DFT results

orthorhombic Ti3TaSi3Ge (Pmm2, No. 25), Zr_{Ti} (site 2 of 3), under -1.2% of biaxial strain in the (001) plane (on the ordered crystal's own axes), 16.7% Zr
functional: DFT (PBE)
average DOS within approximately ±0.4 eV of the Fermi level: 0.560 states/eV per atom

hexagonal InS (indium sulfide) (P6_3/mmc, No. 194), nanosheet, 2 layers
functional: HSE06@PBE
electron affinity χ: 4.47 eV

monoclinic MoW2S4Se2 (Cm, No. 8), nanosheet, 1 layer
functional: rVV10
computed band-gap energy: 1.77 eV

tetragonal ZnO (zinc oxide) (P4_2/mnm, No. 136), (100) surface, 11.0 Å film
functional: r2SCAN+D3(BJ)
valence band maximum below the vacuum level: 5.77 eV
measured: ZnO (P63mc): ionisation energy = 7.4 eV

tetragonal CdTeMoO6 (P-42_1m, No. 113)
functional: rev-vdW-DF2
average volume per atom: 14.1 Å^3/atom
measured: volume = 14.05 Å³/atom (diffraction)

orthorhombic Na3PN2O6 (Imm2, No. 44), (010) surface, 15.7 Å film
functional: revPBE
valence band maximum below the vacuum level: 4.95 eV

orthorhombic PtSi (Pnma), (100) surface, 5.6 Å film
functional: DFT (PBEsol)
surface formation energy: 1.75 J/m2

trigonal SrCd2Sb2 (strontium cadmium antimonide) (P-3m1, No. 164), (11-20) surface, 4.8 Å film
functional: DFT (PBE)
valence band maximum below the vacuum level: 4.47 eV

tetragonal intermetallic BeTa2 (I4/mcm, No. 140), (101) surface, 9.4 Å film
functional: DFT (PBEsol)
mean nearest-neighbour (NN) spacing: 2.453 Å
z_max − z_min of the slab's atomic positions: 7.917 Å
shortest interatomic contact: 2.329 Å

hexagonal LiAgF2 (lithium silver fluoride) (P6_3/mmc, No. 194), (11-20) surface, 7.3 Å film
functional: DFT (PBEsol)
mean nearest-neighbour (NN) spacing: 2.022 Å
z_max − z_min of the slab's atomic positions: 5.906 Å
shortest interatomic contact: 1.897 Å

rhombohedral Al4Hf2C5 (aluminum hafnium carbide) (R-3m, No. 166), neutral v_{C} (next to 6 Hf), 33-atom cell
functional: PW91
average DOS within approximately ±0.4 eV of the Fermi level: 0.162 states/eV per atom

rhombohedral intermetallic Nb3Cr3Ga2 (R32, No. 155)
functional: DFT (PBEsol)
formation enthalpy: -0.07 eV/atom

rhombohedral GaInNAs (R3m, No. 160), (11-20) surface, 3.7 Å film
functional: PBE+D3
electron affinity χ: 3.84 eV

HgTe (mercury telluride), (110)-cut slab, about 7 Å thick, with S for the outermost Te
functional: DFT (PBE)
valence band maximum below the vacuum level: 5.57 eV

TaP2 (C2/m), (100) surface, 7.7 Å film
functional: DFT (PBE)
work function φ: 3.83 eV

rhombohedral Hf4C3N (R-3m, No. 166), O_{C} (site 2 of 2), 1 in 12
functional: MACE-MPA-0 (machine-learned potential)
substitution energy E_sub: -3.74 eV

monoclinic ordered In0.25Al0.75As (Cm, No. 8), (010) surface, 8.2 Å film
functional: DFT (PBE)
valence band maximum below the vacuum level: 5.17 eV

orthorhombic ordered Ta0.5Nb0.5As0.5P0.5 (Imm2, No. 44), (010) surface, 5.1 Å film
functional: PET-MAD-S 1.6 (machine-learned potential)
surface formation energy: 2.67 J/m2

orthorhombic VOCl (Pmmn, No. 59), nanosheet, 2 layers
functional: r2SCAN+rVV10
maximum spin magnetic moment on a single atom: 1.511 μB

zircon-type BNbO4, (110) surface, 8.9 Å film
functional: DFT (PBE)
mean nearest-neighbour (NN) spacing: 1.577 Å
z_max − z_min of the slab's atomic positions: 8.429 Å
shortest interatomic contact: 1.463 Å

cubic ordered Ba0.25Sr0.75S (Pm-3m, No. 221)
functional: DFT (PBEsol)
remark: doubtful: it includes the strain energy of another functional's geometry
mixing energy relative to SrS and BaS in the Fm-3m structure: 27.99 meV atom⁻¹

monoclinic Ta3Ti2C5 (tantalum titanium carbide) (C2/m, No. 12), neutral v_{C} (site 3 of 3), 30-atom cell, from the pure elements
functional: DFT-LDA
remark: doubtful: it includes the strain energy of another functional's geometry
ΔE_f: 0.69 eV

marcasite-type RuAs2 (Pnnm, No. 58), (010) surface, 9.3 Å film
functional: PET-OMat-S (machine-learned potential)
surface formation energy: 1.20 J/m2

orthorhombic CoNi3Si8 (cobalt nickel silicide) (Pmmm, No. 47), Sn_{Si} (next to 1 Co and 3 Ni), 1 in 16
functional: PET-OMAD-S (machine-learned potential)
substitution energy E_sub: 1.37 eV

monoclinic ordered GaP0.4As0.6 (Cm, No. 8)
functional: DFT-LDA
computed maximum gap around the Fermi energy: 0.809 eV
computed E_gap (HOMO-LUMO): 0.809 eV
measured: GaP0.4As0.6 (alloy, F-43m): band gap = 1.91 eV (300 K)

AlMn2B2 MAB phase (Cmmm, No. 65), Mo_{Mn}, 1 in 10
functional: DFT (PBE)
substitution energy E_sub: 0.51 eV

tetragonal HfNi2Si2 (hafnium nickel silicide) (I4/mmm, No. 139), (100) surface, 7.4 Å film
functional: DFT (PBE)
work function φ: 4.77 eV

tetragonal ordered Si1.5Ge0.5C (I-4m2, No. 119), (100) surface, 6.5 Å film
functional: DFT (PBE)
work function φ: 4.63 eV

orthorhombic NaLi5CdCl8 (sodium lithium cadmium chloride) (Immm, No. 71)
functional: DFT-LDA
remark: doubtful: it includes the strain energy of another functional's geometry
mixing energy relative to Na6CdCl8 and Li6CdCl8 in the Fm-3m structure: 8.454 meV atom⁻¹

cubic intermetallic AuSn2 (Fm-3m, No. 225), (111) surface, 15.4 Å film
functional: r2SCAN+SOC
computed band-gap energy: 0.00 eV
measured: bulk AuSn2 (Pbca): band gap = 0 eV (a metal, no gap)

rhombohedral ordered In0.5Al1.5O3 (R3, No. 146), Pb_{Al} (site 3 of 3), 1 in 12
functional: DFT (PBEsol)
total spin moment m_s of the cell: 0.926 μB
maximum spin magnetic moment on a single atom: 0.239 μB

FeCo6Pt7 (P4/mmm)
functional: r2SCAN meta-GGA
average DOS within approximately ±0.4 eV of the Fermi level: 0.795 states/eV per atom
spin polarization near the Fermi level: -61.75 %
maximum spin magnetic moment on a single atom: 3.260 μB